GGA-PBEsol predicts that Sc4Bi3S (Cmmm, #65) has a lowest optical phonon at the zone centre (negative if imaginary) of 55.09 cm⁻¹.

MACE-MPA-0 (machine-learned potential) gives Ir5Pt3 (I-4m2, #119) an elastic constant C44 of 165.3 GPa, a Poisson's ratio (Hill average) of 0.314, a longitudinal speed of sound in a polycrystal of 4.997 km/s, a transverse speed of sound in a polycrystal of 2.600 km/s and an elastic Debye temperature of 353.5 K.

r²SCAN predicts that Au8Ag (I4/mmm) (+1% uniaxial strain along [110]) has a density of 17.50 g/cm³.

sX-LDA gives SeO (Ama2) a computed band gap of 0.91 eV.

In the lab, unstrained TaSe2 (phase not stated) shows a band gap of 0 eV (a metal, no gap). r2SCAN-L predicts that TaSe2 (P-6m2) (+3.6% shear strain between [1-100] and [0001]) has a computed band gap of 0.00 eV.

TASK predicts that CsRb2BiO4 (I-42m, #121) (remark: doubtful) has a hole mass (harmonic mean over directions) of 5.885 m_e.

r²SCAN predicts that an atomically thin sheet of ordered PbS0.5Se0.5 (under an in-plane biaxial strain of -0.8%) has an energy relative to the unstrained cell of 1.356 meV/atom and a mean in-plane stress, positive in tension of -0.561 N/m.

HSEsol predicts that VPt2Te6 (P-3m1, #164) has a computed band gap of 0.00 eV.

SevenNet-0 (machine-learned potential) predicts that MgCdHg2Se4 (I-42m) (+3% biaxial strain in the (110) plane) has a volume of 30.6 Å³ per atom.

AM05 gives Cu2SiSe3 (Cc, #9) (+2.25% (010) biaxial strain, out-of-plane dimension fixed) a computed smallest direct gap of 0.286 eV.

Experiment gives SiO2 (P3221) a volume of 13.03 Å³/atom (diffraction). CHGNet 0.3.0 (machine-learned potential) gives low quartz (silica) a volume of 13.8 Å³ per atom.

HSE12s gives La2Sc4Bi2S (Cm, #8) a density of states within about 0.2 eV of the Fermi level of 0.757 states/eV per atom.

HSE gives RbKHgTe (F-43m) a computed band gap of 2.47 eV.

BEEF-vdW predicts that ordered Cd0.8Zn0.2S (I-4m2, #119) (-2.4% isotropic strain within the (001) plane) has a median energy of the optical transitions of 5.597 eV, an energy relative to the unstrained cell of 5.369 meV/atom and a mean in-plane stress, positive in tension of -1.312 GPa.

GGA-PBEsol gives NaBe2Zn2P3 (R3m, #160) (R3m configuration, 67% heteroatomic pairs) (remark: doubtful: the gap is so narrow that the bands may be inverted) an electron effective mass of 0.36 electron masses.

GGA-PBEsol gives Nb2FeZn (P4/mmm, #123) a bulk modulus of 185 GPa.

r²SCAN gives InGa5N3As3 (Pmm2, #25) a volume of 17.2 Å³ per atom.

r²SCAN predicts that MgMnO2 (P21/m, #11) (+2.25% shear deformation between [100] and [010]) has an electron effective mass of 0.36 electron masses.

GGA-PBEsol gives LiYbS2 (R-3m) (remark: doubtful; 4f levels left out) a computed band gap of 1.83 eV.

HSE predicts that Sc6MoO12 (R-3, #148) has a computed band gap of 3.77 eV.

PET-OMat-S (machine-learned potential) predicts that TaMoNiAl9 (R3, #146) (remark: without LO-TO splitting) has a highest zone-center phonon of 383 cm⁻¹.

AM05 predicts that CaNi2AlGa (I-4m2, #119) has a computed band gap of 0.00 eV.

LDA predicts that Hf2CuCo3 (P63/mmc, #194) has a magnetic moment of 0.00 μB per atom.

HSE06+D3(BJ) predicts that WMo3S2Se6 (P-6m2) (remark: doubtful: it includes the strain energy of another functional's geometry) has a formation energy of -0.78 eV per atom.